Computed values

Cu3Au-type Pt3Sn, Sn-site Sb, 1 out of 8 by r2SCAN-L (remark: doubtful: it includes the strain energy of another functional's geometry) => ΔE_sub 0.98 eV
MoFe4 in I4/m, tetragonal, neutral Fe-on-Mo antisite, Mo-rich limit, 25-atom supercell by OFR2 (remark: doubtful: it includes the strain energy of another functional's geometry) => formation enthalpy -0.31 eV
CrCdO6I in P312, trigonal, (11-20) surface plane, slab thickness = 10.2 Å by PBEsol (remark: not the ground state; doubtful: two programs disagree under PBEsol) => maximum local spin moment 2.154 μ_B
V4CrCo in P4/mmm, tetragonal, (110) surface plane, slab thickness = 8.2 Å by PBEsol => density of states within about 0.2 eV of the Fermi energy 1.246 states/eV per atom
GeSiC3 in Cm, monoclinic, neutral Ge vacancy (site 1 of 2), 50-atom supercell, referenced to the pure elements by r2SCAN => formation enthalpy -1.05 eV
ordered Ca2NBr0.5I0.5 in R-3m, rhombohedral, (11-20) surface plane, slab thickness = 7.4 Å by HSE06 => electron affinity 1.78 eV
LiSnS2 in R-3m, (10-10) surface, 4.3 Å film by TASK (remark: doubtful: a label or description may not fit the structure that was computed) => valence band maximum below the vacuum level 5.84 eV
Sn2Se3 in R-3c, rhombohedral by vdW-DF-cx => density of states within about 0.2 eV of the Fermi energy 0.652 states/eV per atom
Mn2FeAl in F-43m, neutral Al-on-Mn antisite (next to 4 Fe and 4 Mn), 32-atom cell by r2SCAN => density of states within about 0.4 eV of the Fermi energy 0.820 states/eV per atom, spin polarisation near the Fermi level -48.95 %
La2Co2Si in R-3m, rhombohedral by r2SCAN => density of states within about 0.4 eV of the Fermi energy 0.973 states/eV per atom
In4NAs3 in P-4m2, neutral In vacancy (next to 2 N), 32-atom cell, from the pure elements by PET-OMat-S (machine-learned potential) => formation enthalpy 3.19 eV
orthorhombic AgInSe2, (100) surface plane, slab thickness = 3.7 Å by optB88-vdW => electron affinity 3.93 eV
BaCa2Mg in P4mm, tetragonal, (110) surface plane, slab thickness = 8.7 Å by HSE06 => vacuum work function 2.61 eV
LaAuCu4 in F-43m, cubic, Au-site Cd, 1 out of 4 by HSE06 => ΔE_sub 0.44 eV
Pb2RuBiO6 in P21/c, (001) surface, 16.6 Å film by r2SCAN+rVV10 (remark: not the ground state) => valence band maximum below the vacuum level 4.60 eV
MoN2 in P-6m2, hexagonal, Mo-site W, 1 out of 12 by HSE06 => computed largest gap near EF 1.284 eV, computed highest occupied to lowest unoccupied eigenvalue gap 1.284 eV
Au3Sn4, (100) thin film, film thickness ~8 Å, plane indexed on the ordered lattice, In replacing the outermost Sn atoms by PBEsol => density of states within about 0.2 eV of the Fermi energy 0.444 states/eV per atom
NaLiPo in P4/nmm, tetragonal, Li-site Cd, 1 out of 8 by HSE06 => computed largest gap near EF 1.070 eV, computed highest occupied to lowest unoccupied eigenvalue gap 0.000 eV
Ra2CdBi2 in C2/c by HSE06 => computed largest gap near EF 0.529 eV, computed highest occupied to lowest unoccupied eigenvalue gap 0.529 eV
AlB2-type HfB2 in P6/mmm, hexagonal, Hf-site Rh, 1 out of 8 by r2SCAN+rVV10 => ΔE_sub 4.48 eV
Sr3PdGa3 in P-1, triclinic by PBEsol => density of states within about 0.4 eV of the Fermi energy 0.724 states/eV per atom
HfV3 in Fm-3m, cubic by r2SCAN (remark: doubtful) => transverse elastic wave velocity in the polycrystal 1.266 km/s, Debye temperature (elastic) 173.2 K
Sc2Pt7RhIn6 in Pm, monoclinic by PBEsol => ΔEf -0.65 eV atom⁻¹
scheelite-type CaMoO4 in I41/a by PBEsol => cell volume per atom 12.7 A^3/atom; vs measured: volume = 12.98 Å³/atom (diffraction)